DFT results

crystal  symmetry  system  experiment  method  remark  result
MgHgSn2P4  I-4  -  -  r²SCAN+rVV10  -  elastic shear modulus 30 GPa; Young's modulus 79 GPa
SrPbBr2F2  P4mm, #99  -  -  HSE06 hybrid DFT  -  magnetization M 0.0 Bohr magnetons per atom
Ba3Zn2P4  C2/m, #12  -  -  HSE06 hybrid DFT  -  magnetization M 0.0 Bohr magnetons per atom
MoRhP  Pnma, #62  compare: mixture  -  PBEsol against the same mixture relaxed again  -  energy above the competing phase assemblage at the GGA-PBEsol level -21 meV per atom
NbW7  P4/mmm, #123  -  -  r2SCAN meta-GGA  -  elastic shear modulus 145 GPa; Young's modulus 374 GPa
HfNb2C2  Immm, #71  boron interstitial (B_i)  -  r2SCAN meta-GGA  -  single-atom boron binding energy in the host 1.07 eV; ΔV_rel(B_i) 1.1 Å³; B-induced change in net cell magnetic moment (one atom added) 0.00 Bohr magnetons
Ti6Ge5  Ibam  -  formation enthalpy -772 kJ/mol, or -0.727 eV per atom (give or take 0.052, by the third law with an estimated entropy, at 298 K, by Knudsen effusion mass spectrometry)  DFT-LDA  -  heat of formation -0.8 eV atom⁻¹
Ta4MoS10  Cm, #8  anion: S  -  r²SCAN+rVV10  -  hydrolysis reaction energy ΔE for H2S generation -0.74 eV per H₂O
1T-NiTe2  -  (0001) slab, no spin  work function 4.5 eV (single crystal, (0001) face, 300 K, low-energy cutoff in two-photon photoemission)  vdW-DF-cx  -  workfunction 4.7 eV
Ti3AlH  Pm-3m, #221  (111) slab  -  r2SCAN meta-GGA  -  workfunction 4.4 eV
CoAuTe4  P2/m, #10  -  -  r2SCAN meta-GGA  -  elastic shear modulus 28 GPa; Young's modulus 66 GPa
AgAl3As2Se2  P-4m2  -  -  the study of doping limits (r²SCAN, against HSE06's band edges)  -  n-type dopability limit below the conduction-band minimum (CBM) 0.98 eV; Fermi-level limit for hole doping, measured upward from the top of the valence band 0.34 eV; larger of the doping-limit offsets EC − E_lim(n) and E_lim(p) − EV 0.98 eV
D019 Ti3In  P63/mmc, #194  -  -  r²SCAN+rVV10  -  elastic shear modulus 51 GPa; Young's modulus 133 GPa
CaNb2O6  Fm-3m  -  -  r²SCAN+rVV10  -  elastic shear modulus 109 GPa; Young's modulus 278 GPa
stannite Cu2CdGeTe4  -  (110) slab  -  r2SCAN meta-GGA  on (110), next to Cd, Cu and Te  r2SCAN dissociative adsorption energy of H2 (adjacent fragments) 0.29 eV
Sr3Zr2O7  Fmm2  (111) surface  -  r2SCAN meta-GGA  -  E_surf 1.1 J m⁻²